When NbZrMoHfO8 in P2, No. 3 is calculated with CHGNet 0.3.0 (machine-learned potential), the average volume per atom is 14.2 Å3/atom. We ran PBEsol on rocksalt thorium monocarbide in Fm-3m, No. 225 and found that its average volume per atom is 18.6 Å3/atom. We ran PET-OMat-S (machine-learned potential) on Pb2Se2VO8Cl in P21 and found that its average volume per atom is 16.6 Å3/atom. As measured, Pb2Se2VO8Cl (P21) has a volume of 15.75 Å³/atom (293 K, diffraction). When V3Al3N8 in Pm, No. 6 is calculated with PBEsol, the average volume per atom is 11.7 Å3/atom. We ran LDA on CaSn3Se2S2 in P4/mmm (-1% biaxial strain in the (001) plane) and found that its average volume per atom is 23.8 Å3/atom. We ran MACE-MPA-0 (machine-learned potential) on NaCdSb in Pnma (+1.6% biaxial strain in the (001) plane) and found that its average volume per atom is 27.9 Å3/atom. We ran PET-OMAD-S (machine-learned potential) on HfAl4MgN6 in Cm, No. 8 and found that its average volume per atom is 11.4 Å3/atom. When ordered W0.5Mo0.5N in P3m1, No. 156 ((0001) in-plane biaxial strain of +2.4%) is calculated with PBE, the average volume per atom is 12.2 Å3/atom. When Y3Sc4N7 in C2/m (C2/m order with 43% unlike pairs) is calculated with PET-OMAD-S (machine-learned potential), the average volume per atom is 12.5 Å3/atom. When rock-salt HfN in Fm-3m is calculated with PBEsol (remark: doubtful), the average volume per atom is 11.3 Å3/atom. Experiment gives HfN (Fm-3m) a volume of 11.53 Å³/atom (diffraction). We ran PBE on TaNbCN in Cm (-1.2% uniaxial strain along [100]) and found that its average volume per atom is 11.2 Å3/atom. We ran EAM (force field) on NiPdFe6 in P4/mmm, No. 123 ((001) in-plane biaxial strain of -4.5%) (remark: doubtful: it relaxed to a cell whose proportions differ from the given one's by over 8%) and found that its average volume per atom is 11.7 Å3/atom. We ran SevenNet-0 (machine-learned potential) on BiInCuNi2 in P3m1, No. 156 and found that its average volume per atom is 17.4 Å3/atom. We ran r²SCAN on Ga in Cmce and found that its average volume per atom is 19.4 Å3/atom. When Ga (Cmce) is measured, the volume is 19.59 Å³/atom (diffraction). When TiMg2GeO6 in R3, No. 146 is calculated with PBE, the average volume per atom is 10.3 Å3/atom. When Pb2Bi2O5 in P21/c is calculated with MACE-MPA-0 (machine-learned potential), the average volume per atom is 20.2 Å3/atom. When Pb7S4Se3 in R-3m, No. 166 (R-3m-type order, 43% pairs of dissimilar atoms) is calculated with LDA, the average volume per atom is 26.6 Å3/atom. When W3Mo5N8 in C2/m (-2% uniaxial strain along [001]) is calculated with PBEsol, the average volume per atom is 9.7 Å3/atom. When manganese sulfide (MnS) in Cmc21, No. 36 is calculated with LDA, the average volume per atom is 18.1 Å3/atom. When MnS (F-43m) is measured, the volume is 21.95 Å³/atom (diffraction). When SiCO4 in C2221 (-2.4% uniaxial strain along [001]) is calculated with MACE-MPA-0 (machine-learned potential), the average volume per atom is 10.4 Å3/atom. When Ru3LaAs2 in P6/mmm, No. 191 ((0001) in-plane biaxial strain of +0.8%) is calculated with PBEsol, the average volume per atom is 17.3 Å3/atom. When V2CGe MAX phase is calculated with r²SCAN, the average volume per atom is 11.7 Å3/atom. When GaB3N3Sb in Pmm2 is calculated with PBE+D3(BJ), the average volume per atom is 13.0 Å3/atom. When R-niobium pentoxide is calculated with PBEsol, the average volume per atom is 13.9 Å3/atom. In the lab, Nb2O5 (C2/m) shows a volume of 14.64 Å³/atom (diffraction). When S in R-3m is calculated with PBE+D3(BJ), the average volume per atom is 16.4 Å3/atom. Experimentally, S (Fddd) has a volume of 25.78 Å³/atom (diffraction). We ran PET-OMat-S (machine-learned potential) on Na4K4SiGe3As8 in C2, No. 5 ((001) in-plane biaxial strain of -3.6%) and found that its average volume per atom is 28.0 Å3/atom. When orthorhombic β-lithium aluminate is calculated with SevenNet-0 (machine-learned potential), the average volume per atom is 10.5 Å3/atom. As measured, LiAlO2 (P41212) has a volume of 10.43 Å³/atom (345 K, diffraction). We ran PBEsol on ordered In0.5Al0.5N in P3m1, No. 156 (10 GPa) and found that its average volume per atom is 12.2 Å3/atom. We ran PET-MAD-S 1.6 (machine-learned potential) on HfTi5CN5 in Cm, No. 8 and found that its average volume per atom is 10.1 Å3/atom. We ran GFN1-xTB (tight binding) on ordered Si0.5Ge0.25Sn0.25 in P-6m2, No. 187 ((0001) in-plane biaxial strain of +2.4%) and found that its average volume per atom is 25.5 Å3/atom. We ran SevenNet-0 (machine-learned potential) on Nb3Si in I-4, No. 82 ((001) in-plane biaxial strain of -1.5%) and found that its average volume per atom is 17.0 Å3/atom. As measured, unstrained Nb3Si (Pm-3m) has a volume of 18.79 Å³/atom (diffraction). When SnNiAg2 in Pm, No. 6 ((001) in-plane biaxial strain of +1.2%) is calculated with SevenNet-0 (machine-learned potential), the average volume per atom is 17.7 Å3/atom.